Computed values

langasite-type Ba<sub>3</sub>Ga<sub>2</sub>Ge<sub>4</sub>O<sub>14</sub>
functional: r2SCAN
mean atomic volume: 14.0 Å³/atom
measured: volume = 14.34 Å³/atom (diffraction)

LiRuGa<sub>2</sub> (Fm-3m)
functional: PBEsol
theoretical density: 7.69 g/cm3
density of states at the Fermi level: 0.40 per eV per atom

Ac3ZrSb3Te2 (P63/mcm)
functional: r²SCAN+rVV10
theoretical density: 8.07 g/cm3
E<sub>coh</sub> per atom: 4.83 eV/atom
density of states at the Fermi level: 0.10 per eV per atom

K<sub>2</sub>Ru<sub>3</sub>Ge<sub>3</sub> (P-6m2)
functional: r²SCAN+rVV10
mean atomic volume: 23.6 Å³/atom

VO<sub>2</sub>F (Pc)
functional: at 0 K, r²SCAN
largest clamped electro-optic coefficient: 74.50 pm/V
constant-strain EO figure of merit n³r in the most favorable direction: 944.8 pm/V
maximum clamped n³r/ε (ε along the applied field): 38.63 pm/V

Y<sub>2</sub>CoRuGa (Imm2)
functional: PBEsol
room-temperature resistivity: 46.3 μΩ-cm

CaPd<sub>2</sub>Si<sub>2</sub> (I4/mmm)
functional: r2SCAN
difference in %R between polarizations (λ = 532 nm): 27 points

Na<sub>2</sub>BeI<sub>4</sub> (Pnma)
functional: r²SCAN+rVV10
pressure dependence of the mean index of refraction d⟨n⟩/dP: 41.34 10⁻³ per GPa
stress-optical constant C<sub>max</sub>: 14.8 per TPa
max. AOFM for longitudinal acoustic waves: 54.92 10⁻¹⁵ s³/kg
Brillouin figure (n⁷p²/ρv)_max: 321.6 10⁻⁹ m² s/kg

ThGe2N4 (I-4)
functional: r2SCAN
ε<sub>∞</sub>: 5.98
wavenumber of the softest optical phonon: 129 cm⁻¹
maximum phonon frequency ω<sub>max</sub> at Γ (with NAC): 835 cm⁻¹
width of the negative-permittivity region between 770 and 1250 cm⁻¹: 2 cm⁻¹

NbP3O10 (P21)
functional: r2SCAN
ε<sub>∞</sub>: 2.70
lowest optical phonon frequency at Γ: 44 cm⁻¹
maximum phonon frequency ω<sub>max</sub> at Γ (with NAC): 1375 cm⁻¹

Ac3Pt5 (P-62m)
functional: PBEsol
electron–phonon coupling constant times mean square phonon energy: 24 meV²
electron-phonon-coupling-weighted log-average phonon energy: 8.1 meV

ZrCu<sub>2</sub>Cd (Fm-3m)
functional: r²SCAN, from the optical spectrum
ħω_p (Drude): 4.33 eV

La<sub>3</sub>Ir<sub>2</sub>C<sub>2</sub>I<sub>2</sub> (Immm)
functional: r²SCAN+rVV10
ħω_p (largest principal component): 6.12 eV
plasma frequency anisotropy (ω<sub>p</sub>,max − ω<sub>p</sub>,min): 5.36 eV

LiIrBeAl (F-43m)
functional: r2SCAN
electrical resistivity of a square nanowire 8 nm wide at 300 K (r2SCAN): 20.6 μΩ-cm

Pb2HfTiO6 (I4mm)
functional: HSE06
computed VBM–CBM gap: 3.43 eV

CsHgCl3 (I4/mcm)
functional: r²SCAN+rVV10
highest hole effective mass in any crystal direction: 0.91 m_0
energy separation between the highest and second-highest valence bands at the VBM k-point: 1.27 eV
closest approach in energy of the next band to the lowest conduction band in the vicinity of the CBM: 4.23 eV
smallest separation ΔE<sub>min</sub> to the next band for near-edge hole states: 0.99 eV
m*<sub>max</sub> (electrons and holes, all directions): 0.91 m_0
DOS effective mass (electron or hole, whichever is larger): 0.86 m_0

half-Heusler ZrNiGe (F-43m)
functional: HSE06
formation energy: -0.90 eV/atom

HfMo<sub>2</sub>Al (Fm-3m)
functional: r2SCAN
maximum atomic magnetic moment μ<sub>max</sub>: 0.66 Bohr magnetons
volume magnetization μ<sub>0M</sub>: 0.00 T
Fermi-level spin polarization magnitude: 0.0 %
energy gain of the FM state over the most stable alternative spin configuration: -5.7 meV per magnetic atom

RbAc2CuTeSe3 (R3m)
functional: HSE06
computed VBM–CBM gap: 2.09 eV

Ba<sub>2</sub>PbTeO<sub>6</sub> (R-3)
functional: r2SCAN
formation energy: -2.11 eV/atom

TaO2I (Cmcm), no spin
functional: r²SCAN+rVV10
formation energy: -2.32 eV/atom

AgGe<sub>2</sub>SbTe<sub>4</sub> (Cmmm)
functional: r²SCAN+rVV10
theoretical density: 6.80 g/cm3
ΔE vs. competing phases: 35 meV per atom
E<sub>coh</sub> per atom: 3.07 eV/atom
density of states at the Fermi level: 0.05 per eV per atom

YCuTe<sub>2</sub> (P2<sub>1</sub>/m)
functional: r²SCAN+D4
minimum directional electron effective mass: 0.35 m_0
heaviest principal electron mass: 1.06 m_0
electron effective mass for density of states calculations: 1.08 m_0
energy of the next band above the CBM at the same k-point, relative to the CBM: 0.00 eV
closest approach in energy of the next band to the lowest conduction band in the vicinity of the CBM: 0.00 eV
hole effective mass in the lightest direction: 0.21 m_0

MgAlSi (P-62m)
functional: r2SCAN
formation energy: -0.01 eV/atom